Calculated properties

vdW-DF2 gives InSb4Te7 in P-3m1 an electronic density of states near the Fermi level (within about 0.4 eV) of 0.256 states/eV per atom.
PBEsol+SOC gives Ti4WCu3 in P4/mmm, no. 123 a magnetic moment of 0.2 μ_B/atom.
HSE06+BSE predicts that YScCu2O4 in P-3m1, no. 164 (-1.2% biaxial strain in the (0001) plane) has an electron–hole binding energy of the lowest direct excitonic state of 0.486 eV, an energy of the first bright exciton of 3.505 eV and a refractive index at 589 nm including excitonic effects of 2.382.
PBEsol+U gives Na3MnO4 in I-42m, no. 121 a highest spin magnetic moment among all atomic sites of 1.904 Bohr magnetons.
r2SCAN+D3(BJ) predicts that BiZnPTe in R-3m, no. 166 (-1% biaxial strain in the (0001) plane) has an E(ε) − E(0) of 1.935 meV/atom and an average in-plane stress (σxx + σyy)/2 (tensile > 0) of -1.181 GPa.
DFT (PBEsol) predicts that PdPtCoTe6 in P312, no. 149 has an atomic volume of 23 Å³/atom.
GAM gives HfRuRhIn in P-43m, no. 215 (+3% biaxial strain in the (111) plane) an atomic volume of 18 Å³/atom.
CAM-B3LYP gives AgIn3P2Te2 in P-4m2, no. 115 a computed bandgap energy of 3.3 eV.
PET-OMat-S (machine-learned potential) gives TiIrCo4 in F-43m, no. 216 an incompressibility of 202 GPa.
GLLB-SC gives ordered BaGeAs0.5P1.5 in C2, no. 5 (+1.6% uniaxial strain along [001], other dimensions held) a computed bandgap energy of 1.1 eV.
PET-OMAD-S (machine-learned potential) gives ZrPdSn in Pnma, no. 62 (remark: without LO-TO splitting) a maximum zone-center phonon frequency (no LO-TO splitting) of 232 cm^-1.
DFT (PBEsol) predicts that KAuCdTe2 in P2/c has a polycrystalline transverse sound velocity of 0.840 km s⁻¹ and a Debye temperature from elastic constants of 87.58 K.
rev-vdW-DF2 predicts that Na2RuBr6 in R-3 has a highest spin magnetic moment among all atomic sites of 1.348 Bohr magnetons.
SCAN+rVV10 gives LaAu5 in P6/mmm, no. 191 a ΔHf of -0.6 eV/atom.
DFT (LDA) gives ordered Cd0.5Zn0.5Te in Pna21, no. 33 (remark: doubtful: it includes the strain energy of another functional's geometry) a ΔHf of -0.2 eV/atom.
hybrid DFT (HSE06) gives α-NbPd3 (at 8 GPa) an electronic density of states near the Fermi level (within about 0.2 eV) of 0.314 states/eV per atom and an average Fermi velocity of 6.317 10⁵ m/s.
rSCAN gives Hg3SnSeTe3 in R3m (remark: doubtful: it includes the strain energy of another functional's geometry) a ΔHf of -0.1 eV/atom.
DFT (r2SCAN) predicts that Hf2MnTe4 in C2/m, no. 12 has an average distance from the Te site to the atoms in its nearest-neighbour shell of 2.897 angstrom.
MGGAC predicts that Na2AlNiO4 in P2/m, no. 10 (remark: not the ground state) has a highest spin magnetic moment among all atomic sites of 0.943 Bohr magnetons.
mTASK predicts that SrZrIrAl in F-43m, no. 216 has a hole eff. mass (directional harmonic avg.) of 0.410 m_e.
DFT (LDA) predicts that Sc3SbSe2Te4 in Pm, no. 6 has a hole eff. mass (directional harmonic avg.) of 0.558 m_e.
DFT (PBEsol) predicts that Nb8AlCr3Mo4 in Pm-3m (on the lattice of Nb8Ta3AlMo4) has an electronic density of states near the Fermi level (within about 0.4 eV) of 0.995 states/eV per atom.
rev-vdW-DF2 gives Sr3Bi2Se6 in R-3m, no. 166 (-1.2% uniaxial strain along [1-100]) an electron effective mass of 0.22 m_e.
hybrid DFT (HSE06) predicts that iron digermanide in P4/mmm, no. 123 (spins alternating (110) planes) has a computed bandgap energy of 0.0 eV. When FeGe2 (I4/mcm) is measured, the band gap is 0 eV (metallic, no gap).
hybrid DFT (HSE06) gives UPtGa5 in P4/mmm, no. 123 (remark: not the ground state) an electronic density of states near the Fermi level (within about 0.2 eV) of 0.284 states/eV per atom and a degree of spin polarisation around EF of -7.35 %.
optPBE-vdW predicts that FeCoNi2 in I4/mmm (-1.2% biaxial strain in the (001) plane) has an electronic density of states near the Fermi level (within about 0.2 eV) of 0.617 states/eV per atom, an average Fermi velocity of 3.608 10⁵ m/s, a degree of spin polarisation around EF of -48.18 %, a highest spin magnetic moment among all atomic sites of 2.701 Bohr magnetons, an E(ε) − E(0) of 3.304 meV/atom and an average in-plane stress (σxx + σyy)/2 (tensile > 0) of -4.009 GPa.
HSE06+D3(BJ) predicts that C10H2CuF12O4 in P-1, no. 2 (at 3 GPa) has a magnetic moment of 0.0 μ_B/atom.
DFT (PBEsol) predicts that In2WO6 in C2/m, no. 12 has a crystal density of 7.606 g/cm3, a ⟨dNN⟩ of 1.981 angstrom, a cell length a of 15.89 angstrom, a b of 3.636 angstrom, a c lattice constant of 8.156 angstrom and a conventional unit-cell parameter β of 109.2 deg.
DFT (r2SCAN) gives BaAg2PbSSe3 in Cm, no. 8 an electronic density of states near the Fermi level (within about 0.2 eV) of 0.543 states/eV per atom.
B3LYP predicts that Cd2BiPO6 in Cmc21, no. 36 has a computed direct gap Eg,dir of 4.405 eV.
PET-OMat-S (machine-learned potential) predicts that MgAg2SiTe3S in P1 has an atomic volume of 29 Å³/atom.
DFT (PBEsol) gives Ta5VPd2 in P-4m2, no. 115 an atomic volume of 16 Å³/atom.